Simulation summary

| compound | space group | system | theory | remark | result | expt. |
|---|---|---|---|---|---|---|
| Cs₂RbAsF₆ | Fm-3m | biaxially strained by -2.4% in the (110) plane | DFT (PBEsol) | - | calculated smallest valence-to-conduction band gap at the same k-point 4.488 eV | - |
| Cu₂SiSe₃ | Cc | biaxially strained by -2.4% in the (010) plane | HSE06 hybrid DFT | - | CBM effective mass 0.16 m0 | - |
| MnFe₁₁Co₄Pd₂Ni₂ | I4mm | - | PET-OMat-S (machine-learned potential) | - | compression modulus 158 GPa | - |
| TlAgMnSnI6 | R3 | - | r2SCAN meta-GGA | - | formation energy per atom -0.70 eV/atom | - |
| Cu₃IrIn₈ | Pm-3m | at 4.5 GPa | SevenNet-0 (machine-learned potential) | - | volume 20.7 Å³ per atom | - |
| 3R-LaCuO₂ | - | biaxially strained by +0.8% in the (10-10) plane | r2SCAN meta-GGA | - | volume 18.2 Å³ per atom | unstrained LaCuO2 (R-3m): volume 18.10 Å³/atom (diffraction) |
| SnBrI | Pnma | with the lattice vectors of SnClI | DD-RSH-CAM | - | calculated energy band gap 2.85 eV | - |
| Nb2NiBi | P21/m | +1% biaxial strain in the (010) plane, other dimensions held | r2SCAN+SOC | - | density of states within about 0.2 eV of the Fermi energy 0.844 states/eV per atom; elastic strain energy 3.106 meV/atom; mean in-plane stress σ∥ (positive = tensile) 2.538 GPa | - |
| FeSnPb | Ima2 | spins alternating (100) planes | r2SCAN meta-GGA | - | ρ 9.858 g/cc; average distance from each atom to its closest neighbor 2.817 Å | - |
| TiMnFePt | F-43m | +1.5% biaxial strain in the (001) plane | rVV10 | - | orbital magnetic moment μL of the most magnetic species 0.036 μB; elastic strain energy 2.791 meV/atom; mean in-plane stress σ∥ (positive = tensile) 2.306 GPa | - |
| Rh4PdNi | Amm2 | - | DFT (PBEsol) | - | volume 13.3 Å³ per atom | - |
| T1-phase sodium niobium oxide | - | - | DFT (PBEsol) | without LO-TO splitting | maximum zone-center phonon frequency (no LO-TO splitting) 902 1/cm | - |